Computed values

When BiScAl2O6 (I-42m) is calculated with MACE-MPA-0 (machine-learned potential), the volume is 10.4 Å³/atom.
When TiSiO4 (C2) is calculated with MACE-MPA-0+D3(BJ) (machine-learned potential), the volume is 18.4 Å³/atom.
We ran DFT-PBE on ThCr2Si2-type BaCo2As2 and found that its volume is 20.0 Å³/atom.
When Ti3PtAl4 (Pm) is calculated with DFT-PBE, the volume is 15.9 Å³/atom.
When AgAl (P-6m2) (+0.8% isotropic strain within the (0001) plane) is calculated with DFT (LDA), the volume is 15.9 Å³/atom. Measurements on unstrained AgAl (R-3m) find a volume of 17.18 Å³/atom (diffraction).
We ran DFT-PBEsol on GeTa3C3Sn (R3m) and found that its volume is 16.0 Å³/atom.
When NaCl-type CsH is calculated with PBE+D3(BJ), the volume is 31.6 Å³/atom. When it is measured, the volume is 32.40 Å³/atom (diffraction).
We ran DFT-PBE on K2NiAs2 (Cmcm) and found that its volume is 27.0 Å³/atom. Experimentally, K2NiAs2 (Cmcm) has a volume of 26.32 Å³/atom (diffraction).
When ordered Si0.5Ge0.5 (P3m1) (-0.5% [1-100] uniaxial strain) is calculated with PET-OMat-S+D3(BJ) (machine-learned potential), the volume is 21.2 Å³/atom.
When PbZnS2 (P3m1) is calculated with DFT-PBEsol, the volume is 25.4 Å³/atom.
When Au3In4Sn2 (P-3m1) is calculated with PET-OMat-S (machine-learned potential), the volume is 25.2 Å³/atom.
We ran DFT (LDA) on rock-salt TiN (Fm-3m) (-1.5% biaxial strain in the (110) plane) and found that its volume is 8.9 Å³/atom. Measurements on unstrained TiN (Fm-3m) find a volume of 9.49 Å³/atom (diffraction).
When HgCdSTe (P3m1) (+0.75% [11-20] uniaxial strain) is calculated with DFT-PBEsol, the volume is 29.6 Å³/atom.
We ran DFT-PBEsol on IrCo2NiAl4 (Pmmm) and found that its volume is 12.0 Å³/atom.
We ran GFN1-xTB (tight binding) on SiGe7 (Pmm2) and found that its volume is 24.0 Å³/atom.
We ran DFT-PBEsol on VMnAs (P4/nmm) (+1.5% biaxial strain in the (100) plane) (remark: doubtful: the cells may differ in a second way, such as a distortion that only some of them made, so their differences needn't come from the stated change) and found that its volume is 13.5 Å³/atom. Experimentally, unstrained VMnAs (P4/nmm) has a volume of 14.97 Å³/atom (diffraction).